{"compound": "Sn5Ge3Si2", "space_group": "Cm", "method": "PET-MAD-S 1.6 (machine-learned potential)", "remark": "without LO-TO splitting", "highest phonon wavenumber at q = 0 (without LO–TO splitting) [1/cm]": 350}
{"compound": "HgMg4Se2Te3", "space_group": "Imm2", "system": "at the lattice parameters of Mg4MnSe2Te3", "method": "MACE-MPA-0 (machine-learned potential)", "remark": "without LO-TO splitting", "highest phonon wavenumber at q = 0 (without LO–TO splitting) [1/cm]": 283}
{"compound": "CuF3 (copper fluoride)", "space_group": "R-3c", "method": "vdW-DF2", "remark": "without LO-TO splitting", "highest phonon wavenumber at q = 0 (without LO–TO splitting) [1/cm]": 507}
{"compound": "CV2", "space_group": "P-3m1", "method": "DFT (PBEsol)", "remark": "without LO-TO splitting", "highest phonon wavenumber at q = 0 (without LO–TO splitting) [1/cm]": 703}
{"compound": "BP", "space_group": "P63/mmc", "system": "external pressure of 2 GPa", "method": "PET-OMat-S (machine-learned potential)", "remark": "without LO-TO splitting", "highest phonon wavenumber at q = 0 (without LO–TO splitting) [1/cm]": 338, "experimental value": "BP (zinc blende, F-43m) at ambient pressure: highest zone-centre phonon = 794 cm⁻¹ (300 K, Raman scattering)"}
{"compound": "TiVC (titanium vanadium carbide)", "space_group": "P4/nmm", "method": "MACE-MPA-0 (machine-learned potential)", "remark": "without LO-TO splitting", "highest phonon wavenumber at q = 0 (without LO–TO splitting) [1/cm]": 620}
{"compound": "Al2In3AsSb4", "space_group": "R3m", "system": "under biaxial strain of -2% in the (10-10) plane", "method": "r2SCAN meta-GGA", "remark": "without LO-TO splitting", "highest phonon wavenumber at q = 0 (without LO–TO splitting) [1/cm]": 363}
{"compound": "Ca4Zr3O10 (calcium zirconium oxide)", "space_group": "I4/mmm", "method": "r2SCAN meta-GGA", "remark": "without LO-TO splitting", "highest phonon wavenumber at q = 0 (without LO–TO splitting) [1/cm]": 800}
{"compound": "GaVO4", "space_group": "P2/c", "method": "r2SCAN meta-GGA", "remark": "without LO-TO splitting", "highest phonon wavenumber at q = 0 (without LO–TO splitting) [1/cm]": 838}
{"compound": "NaLiCdO2", "space_group": "C2/m", "system": "+2.25% biaxial strain in the (001) plane, other dimensions held", "method": "r2SCAN meta-GGA", "remark": "without LO-TO splitting", "highest phonon wavenumber at q = 0 (without LO–TO splitting) [1/cm]": 545}
{"compound": "ScAsTe", "space_group": "P4/nmm", "method": "r2SCAN meta-GGA", "remark": "without LO-TO splitting", "highest phonon wavenumber at q = 0 (without LO–TO splitting) [1/cm]": 218}
{"compound": "Co2InGe2", "space_group": "P-3m1", "method": "SevenNet-l3i5 (machine-learned potential)", "remark": "without LO-TO splitting", "highest phonon wavenumber at q = 0 (without LO–TO splitting) [1/cm]": 313}
{"compound": "InGaBAlP4", "space_group": "Pm", "system": "uniaxially strained by -3.6% along [001]", "method": "GFN1-xTB (tight binding)", "remark": "without LO-TO splitting", "highest phonon wavenumber at q = 0 (without LO–TO splitting) [1/cm]": 558}
{"compound": "FeNaO6Cl", "space_group": "P312", "method": "r2SCAN meta-GGA", "remark": "without LO-TO splitting", "highest phonon wavenumber at q = 0 (without LO–TO splitting) [1/cm]": 815}
{"compound": "Hf3N4", "space_group": "R-3m", "method": "r2SCAN meta-GGA", "remark": "without LO-TO splitting", "highest phonon wavenumber at q = 0 (without LO–TO splitting) [1/cm]": 736}
{"compound": "Ru-Rh-Zn-Sn compound RuRhZnSn", "space_group": "F-43m", "method": "DFT (PBEsol)", "remark": "without LO-TO splitting", "highest phonon wavenumber at q = 0 (without LO–TO splitting) [1/cm]": 211}